DFT results

1. rock-salt lanthanum arsenide (Fm-3m, cubic), +0.5% uniaxial strain along [110]: optB88-vdW strain energy E<sub>s</sub> 0.213 meV per atom, uniaxial stress (tension positive) 0.458 GPa
2. NbWS<sub>3</sub>Se (P3m1, trigonal): r2SCAN+rVV10 (remark: doubtful: it includes the strain energy of another functional's geometry) ΔH<sub>f</sub> -1.02 eV per atom
3. barium cobalt niobium oxide (Ba<sub>4</sub>CoNbO<sub>8</sub>) (Cmmm, orthorhombic): r2SCAN total magnetic moment per atom 0.00 Bohr magnetons per atom
4. W<sub>2</sub>S<sub>3</sub>Se (P-6m2, hexagonal), P-6m2 order with 20% unlike pairs: HSE06@PBE theoretical energy gap 0.99 eV
5. HfSiSe (hafnium silicon selenide) (P4/nmm, tetragonal), -1% biaxial strain in the (001) plane: r2SCAN theoretical energy gap 0.23 eV
6. sodium gold iodide (Na<sub>3</sub>AuI<sub>4</sub>) (R-3m, rhombohedral): PET-MAD-S 1.6 (machine-learned potential) (remark: without LO-TO splitting) maximum zone-center phonon frequency (no LO-TO splitting) 180 cm-1
7. Si3C5, sheet: PBEsol theoretical energy gap 0.61 eV
8. AlGaPAs (Pmm2): PBE0@PBE theoretical energy gap 2.49 eV
9. CdSnSe<sub>2</sub>Te (R3m, rhombohedral): rVV10 ΔH<sub>f</sub> -0.26 eV per atom
10. hafnium tungsten titanium oxide (HfWTi<sub>2</sub>O<sub>8</sub>) (Pmmm, orthorhombic), +0.8% biaxial strain in the (001) plane: PBEsol volume per atom 11.3 A^3/atom
11. calcium barium tin oxide (CaBaSn<sub>2</sub>O<sub>6</sub>) (P4/mmm, tetragonal), on the lattice of CaPbSn2O6: MS2 (remark: doubtful) m<sub>h</sub>* (harmonic average over directions) 1.806 m0
12. Sn3SiO8 (R-3): HSE06@PBE theoretical energy gap 2.96 eV
13. SnSiO<sub>4</sub> (I-4, tetragonal), on the lattice of GeSiO4: PBEsol (remark: doubtful) m<sub>h</sub>* (harmonic average over directions) 3.163 m0
14. Lu<sub>4</sub>La<sub>2</sub>Mn<sub>23</sub> intermetallic (Imm2, orthorhombic): PBE highest spin magnetic moment among all atomic sites 2.770 Bohr magnetons
15. rhenium tungsten titanium telluride (Re<sub>2</sub>WTiTe<sub>8</sub>) (Pm, monoclinic), at 1 GPa: PBE+D3(BJ) unit-cell parameter a 6.304 Å, unit cell dimension b 3.436 Å, c lattice constant 13.16 Å, D<sub>calc</sub> 9.503 g/cm³, mean distance to the closest neighbouring atom 2.708 Å, smallest first-neighbour distance of tungsten 2.687 Å
16. Cd2STe (P-4m2): PET-OMat-S (machine-learned potential) lowest q = 0 optical phonon frequency ν<sub>opt</sub> (minus sign if imaginary) 42.85 cm-1
17. magnesium zinc oxide (MgZn<sub>3</sub>O<sub>4</sub>) (Cm, monoclinic), +4.5% biaxial strain in the (001) plane: PBE unit-cell parameter a 12.49 Å, unit cell dimension b 3.441 Å, c lattice constant 5.526 Å, D<sub>calc</sub> 4.630 g/cm³, mean distance to the closest neighbouring atom 2.015 Å, smallest first-neighbour distance of oxygen 1.999 Å
18. cesium potassium chloride (CsK<sub>3</sub>Cl<sub>4</sub>) (Pm-3m, cubic): PBE volume per atom 36.2 A^3/atom
19. Hf2SiC (P4/mmm): PET-OMAD-S (machine-learned potential) lowest q = 0 optical phonon frequency ν<sub>opt</sub> (minus sign if imaginary) -43.89 cm-1
20. B<sub>5</sub>N<sub>2</sub>As<sub>3</sub> (Imm2, orthorhombic): PET-OMat-S (machine-learned potential) volume per atom 10.4 A^3/atom
21. TlInSSe (R3m, rhombohedral): AM05 ΔH<sub>f</sub> -0.47 eV per atom
22. AuZr<sub>2</sub> intermetallic (I4/mmm, tetragonal): r2SCAN volume per atom 21.1 A^3/atom; vs measured: volume = 20.52 Å³/atom (diffraction)
23. HfTi3O8 (Immm), +2.4% biaxial strain in the (001) plane: r2SCAN longest Ti bond length in the first coordination shell 2.031 Å, out-of-plane strain ε<sub>⊥</sub> for the (001) orientation -0.797 %
24. NbSe2, sheet, -1.2% biaxial strain in its plane: PBEsol density of states N(E) averaged over approximately E<sub>F</sub> ± 0.2 eV 0.890 states/eV per atom, strain energy E<sub>s</sub> 3.914 meV per atom, mean in-plane stress (σ<sub>xx</sub> + σ<sub>yy</sub>)/2 (negative in compression) -1.577 N/m